According to HISS, the Ag₄In₅ (100) surface in C2/m, no. 12 (t_film = 15.0 Å) (remark: doubtful) has a density of states within about 0.2 eV of the Fermi level of 0.355 states/eV per atom.

According to MACE-MPA-0 (machine-learned potential), YRuCo₂Ga₄ in R3̄m, no. 166 has a volume of 16 Å³/atom.

According to GGA-PBEsol, Cs₂SnBrI₃ in Immm, no. 71 has a volume of 48 Å³/atom.

At the r²SCAN level, Cs₃TlCd₂Ti₂O₈ in P4̄, no. 81 (remark: doubtful: the cell and its end members may not have kept one structure) shows an energy of mixing from Cs2CdTiO4 and Tl2CdTiO4 in the I-4 structure of 1.606 meV/atom.

According to GGA-PBEsol, the neutral oxygen vacancy in Sc₄InBiO in P2₁/m, no. 11 (28 atoms per supercell) (remark: doubtful: it relaxed to a cell whose proportions differ from the given one's by over 8%) has a density of states within about 0.4 eV of the Fermi level of 0.875 states/eV per atom.

At the r2SCAN+D3(BJ)-ATM level, the (10-11) surface of Rh2ZnSn4 in R-3m (3.7 Å film) shows a density of states within about 0.2 eV of the Fermi level of 0.624 states/eV per atom.

According to vdW-DF-C09, the Sn₃O₄ (100) surface in Pbam, no. 55 (t_film = 14.6 Å) (remark: doubtful: it includes the strain energy of another functional's geometry) has a surface energy of 0.5 J/m2.

According to TM, manganese substituting for chromium (site 1 of 2) in TiCrN₂ in P3̄m1, no. 164 (on 1 of 12 sublattice sites) (remark: not the ground state; doubtful: it includes the strain energy of another functional's geometry) has a substitution energy of 0.7 eV.

According to SOGGA, Rh₂NiGe in Fm3̄m, no. 225 has a net magnetic moment of 0.2 μB/atom. When it is measured, the saturation moment per atom is 0.1425 μB (4.2 K, magnetization).

According to HSE, the V₄Ru₄Ni₅ (100) surface in I4/m, no. 87 (t_film = 4.6 Å) (remark: doubtful: it includes the strain energy of another functional's geometry) has a surface energy of 3.0 J/m2.

At the LDA level, neutral indium on the aluminum site (site 1 of 3) in Sc₆InAl₅ in Immm, no. 71 (24 atoms per supercell) shows a density of states within about 0.4 eV of the Fermi level of 0.592 states/eV per atom.

At the r²SCAN level, Hf₃Zr₄Sc₅Co₂Bi₄ in Amm2, no. 38 shows a density of 8.769 g/cm³, a mean distance to the nearest neighbour of 2.791 Å, a lattice constant a of 7.468 Å, a lattice constant b of 13.71 Å, a lattice constant c of 7.693 Å and a mean distance from Hf to its 2 nearest neighbours of 2.801 Å.

According to r2SCAN+SOC, the BaCa₂Sn (001) surface in Cmcm, no. 63 (t_film = 13.5 Å) has a work function of 2.4 eV.

According to HSE, the Nb₇Mo (100) surface in I4/mmm, no. 139 (t_film = 4.6 Å) (remark: doubtful: it includes the strain energy of another functional's geometry) has a surface energy of 2.4 J/m2.

According to HSE12s, a freestanding sheet of SnPt₃S₈ in P2/m, no. 10 (2 layers thick) has an electron affinity of 4.6 eV.

At the GGA-PBEsol level, the (100) surface of Zn2GaPN4 in I-4 (6.7 Å film) (remark: doubtful: the cell's symmetry or starting geometry may have kept it from a lower structure) shows an electron affinity of 5.8 eV.

According to PBE0-1/3, cadmium substituting for zinc (site 2 of 2) in ordered ZnSn₀.₅Ge₀.₅P₂ in I4̄, no. 82 (on 1 of 10 sublattice sites) has a theoretical widest gap near the Fermi level of 3.122 eV and a theoretical gap between filled and empty levels of 3.122 eV.

According to PBEsol+SOC, Ti substituting for Ge in α-GeTe in R3m (1 in 16) has a net spin moment of the cell of 1.999 μB, a largest spin moment on one atom of 1.428 μB and a largest orbital moment on one atom, in size of 0.051 μB.

According to HSE, Ga substituting for Sn (site 2 of 2) in SnSi2Ge3 in Pmm2 (1 in 8) has a substitution energy of 0.1 eV.

At the HSE level, niobium substituting for nickel in L10 NiPt (on 1 of 16 sublattice sites) (remark: doubtful: it includes the strain energy of another functional's geometry) shows a substitution energy of -1.7 eV.

At the r²SCAN level, a (001)-oriented film of Nb (ca. 14 Å thick, outermost niobium exchanged for titanium) shows a density of states within about 0.2 eV of the Fermi level of 0.997 states/eV per atom, a spin polarisation near the Fermi level of 8.95 % and a largest spin moment on one atom of 1.189 μB.

According to r²SCAN, a (110) film of Ir5CoAl4 (about 8 Å thick, with Rh for the outermost Co) has a work function of 5.1 eV.

At the GGA-PBEsol level, the neutral nitrogen vacancy in Ti₆N₂O in P3̄1m, no. 162 (27-atom cell, μi = μi(pure element)) shows a formation energy of 4.3 eV.

At the SOGGA11 level, Ti3TaCo8 in P-4m2 shows a density of states within about 0.4 eV of the Fermi level of 1.431 states/eV per atom and a largest spin moment on one atom of 0.000 μB.